Within PBEsol, TiAg (No. 129) (remark: without LO-TO splitting) is found to have an ω_max(Γ) of 290 cm-1.
Cu2In3 (No. 12) was studied in PET-MAD-S 1.6 (machine-learned potential) (remark: without LO-TO splitting), where its ω_max(Γ) equals 189 cm-1.
Within PBEsol, 4H-silicon carbide (remark: without LO-TO splitting) is found to have an ω_max(Γ) of 908 cm-1. Experiment gives SiC (3-layer polytype, F-43m) a highest zone-centre phonon of 795 cm⁻¹ (Raman).
ordered Ga0.5Al0.5As0.5Sb0.5 (No. 156) was studied in PBE (remark: without LO-TO splitting), where its ω_max(Γ) equals 342 cm-1.
Within LDA, PbSiAsSb (R3m) (remark: without LO-TO splitting) is found to have an ω_max(Γ) of 430 cm-1.
A two-dimensional (2D) nanosheet of MoSe2 (molybdenum diselenide) was studied in PET-MAD-S 1.6 (machine-learned potential) (remark: without LO-TO splitting), where its ω_max(Γ) equals 351 cm-1.
ordered HgS0.6Se0.4 (No. 160) was studied in Stillinger-Weber (force field) (remark: without LO-TO splitting), where its ω_max(Γ) equals 342 cm-1.
Within PBEsol, ZrPtSi (No. 62) (+1.5% biaxial strain in the (001) plane) (remark: without LO-TO splitting) is found to have an ω_max(Γ) of 379 cm-1.
Within PBE, ordered Mg0.5Zn0.5O (No. 115) (-1.2% biaxial strain in the (100) plane) (remark: without LO-TO splitting) is found to have an ω_max(Γ) of 532 cm-1.
Within PBE+D3(BJ), YOBiS2 (No. 129) (remark: without LO-TO splitting) is found to have an ω_max(Γ) of 516 cm-1.
Pb2SnTiO6 (Imm2) was studied in MACE-MPA-0 (machine-learned potential) (remark: without LO-TO splitting), where its ω_max(Γ) equals 721 cm-1.
Within MACE-MPA-0 (machine-learned potential), SrPbSn2O6 (No. 123) (remark: without LO-TO splitting) is found to have an ω_max(Γ) of 705 cm-1.
Within r2SCAN, ordered Mg0.75Zn0.25Se (No. 215) (remark: without LO-TO splitting) is found to have an ω_max(Γ) of 310 cm-1.
Within PBEsol, RhAl3 (Pm-3m) (-1% uniaxial strain along [111]) (remark: without LO-TO splitting) is found to have an ω_max(Γ) of 374 cm-1.
LiCaSnNbO6 (F-43m) was studied in PBEsol (remark: without LO-TO splitting), where its ω_max(Γ) equals 908 cm-1.
Within CHGNet 0.3.0 (machine-learned potential), Pt2Al3 (No. 164) (remark: without LO-TO splitting) is found to have an ω_max(Γ) of 282 cm-1.
Within PET-OMAD-S+D3(BJ) (machine-learned potential), ordered W0.5Mo0.5Se1.75Te0.25 (No. 6) (remark: without LO-TO splitting) is found to have an ω_max(Γ) of 354 cm-1.
Within rigid-ion Morse (force field), ordered Mg0.5Zn0.5SnO3 (No. 146) (remark: without LO-TO splitting) is found to have an ω_max(Γ) of 753 cm-1.
Within MACE-MPA-0 (machine-learned potential), Ti3PtSi4 (No. 6) (remark: without LO-TO splitting) is found to have an ω_max(Γ) of 357 cm-1.
MgCu2 (Fd-3m) was studied in PET-OMat-S (machine-learned potential) (remark: without LO-TO splitting), where its ω_max(Γ) equals 305 cm-1.
La2FeGaO6 (No. 148) was studied in CHGNet 0.3.0 (machine-learned potential) (remark: not the ground state; without LO-TO splitting), where its ω_max(Γ) equals 689 cm-1.
Na2MnFeF6 (No. 12) was studied in CHGNet 0.3.0 (machine-learned potential) (remark: not the ground state; without LO-TO splitting), where its ω_max(Γ) equals 348 cm-1.
Within PBE+D3(BJ), β-GaSe (P63/mmc) (+1% biaxial strain in the (0001) plane) (remark: without LO-TO splitting) is found to have an ω_max(Γ) of 299 cm-1. In experiments on unstrained GaSe (hexagonal layered (beta), P63/mmc), the highest zone-centre phonon is 306.4 cm⁻¹ (single crystal, Raman scattering).
Within SevenNet-0 (machine-learned potential), ordered Sn0.25Si0.75O2 (No. 5) (remark: without LO-TO splitting) is found to have an ω_max(Γ) of 1144 cm-1.
Within LDA, ordered Si0.375Ge0.625 (No. 215) (-1% biaxial strain in the (001) plane) (remark: without LO-TO splitting) is found to have an ω_max(Γ) of 416 cm-1.
Within MACE-MPA-0 (machine-learned potential), RuIrAgCu (P3m1) (remark: without LO-TO splitting) is found to have an ω_max(Γ) of 196 cm-1.
TiIrO4 (No. 65) (-1% uniaxial strain along [001]) was studied in MACE-MPA-0 (machine-learned potential) (remark: without LO-TO splitting), where its ω_max(Γ) equals 662 cm-1.
ordered Sn0.5Si0.5O2 (No. 65) (-0.5% biaxial strain in the (001) plane) was studied in rigid-ion Morse (force field) (remark: without LO-TO splitting), where its ω_max(Γ) equals 950 cm-1.
Within PET-OMAD-S+D3(BJ) (machine-learned potential), ordered AlTe0.5Se0.25S0.25 (No. 156) (remark: without LO-TO splitting) is found to have an ω_max(Γ) of 453 cm-1.
Within PET-OMAD-S (machine-learned potential), NiAs-type molybdenum mononitride (No. 194) (remark: without LO-TO splitting) is found to have an ω_max(Γ) of 632 cm-1.
Within PBE, half-Heusler HfPtGe (F-43m) (remark: without LO-TO splitting) is found to have an ω_max(Γ) of 191 cm-1.
Sr2BiNbO6 (No. 123) was studied in PBEsol (remark: without LO-TO splitting), where its ω_max(Γ) equals 727 cm-1.